Computed values

Task: estimate the PBEsol result for GeTiO$_3$ in Pm-3m (remark: doubtful).
Answer: hole effective mass (harmonic mean over directions) 1.421 m_0

Q: What does HSE06 give for Mo$_4$MnGaSe$_8$ in F-43m?
A: The magnetic moment per atom is 0.3 μ_B/atom.

Q: What does PBEsol give for Pb$_3$Zn$_2$S$_5$ in I4/mmm?
A: The frequency of the lowest Γ-point optical mode (negative values denote imaginary frequencies) is -165.5 cm-1.

Task: estimate the HISS result for Ag$_2$ZnSi$_2$ in C2/m (remark: without LO-TO splitting).
Answer: top zone-centre optical mode 458 cm-1

Q: What does LDA give for 6R-TaSe2 in R3m?
A: The density of electronic states g(E) within roughly 0.2 eV on either side of the Fermi level is 0.641 states/eV per atom.

Q: What does rev-vdW-DF2 give for CuSnZn2O4 in Imm2 (at 2 GPa)?
A: The lattice constant a is 5.530 Å, the b-axis length is 5.531 Å, the unit cell dimension c is 7.548 Å, the ρ is 5.423 g/cm3, the mean nearest-neighbour distance is 2.007 Å and the shortest center-to-vertex distance in the O coordination polyhedron is 1.963 Å.

When unstrained ScN (Fm-3m) is measured, the volume is 11.46 Å³/atom (diffraction).
Q: What does r2SCAN give for rock-salt scandium mononitride in Fm-3m (biaxially strained by -0.5% in the (001) plane)?
A: The cell volume per atom is 11 Å³ per atom.

Task: estimate the r2SCAN result for SiGe$_7$ in P-4m2.
Answer: Debye temperature derived from elastic moduli 397.2 K

Task: estimate the PET-OMat-S (machine-learned potential) result for Cu₂HgSnSSe₃ in #39.
Answer: bulk modulus B 52 GPa

Q: What does r2SCAN give for LiMgCu$_{12}$Al$_2$ in Imm2 (biaxially strained by +0.8% in the (010) plane)?
A: The lattice constant a is 5.207 Å, the b-axis length is 8.416 Å, the unit cell dimension c is 8.984 Å, the ρ is 7.151 g/cm3, the mean nearest-neighbour distance is 2.552 Å and the shortest center-to-vertex distance in the Li coordination polyhedron is 2.563 Å.

Q: What does PBEsol+DMFT give for inverse Heusler Mn$_2$CoAl in F-43m (+1.8% shear, axes [110] and [001])?
A: The largest paramagnetic-state d-shell local moment at long times is 2.377 μ_B and the instantaneous d-shell moment (maximum over sites) is 2.845 μ_B.

Q: What does PBEsol give for Hg$_3$Mg$_2$Te$_5$ in R-3m?
A: The cell volume per atom is 27 Å³ per atom.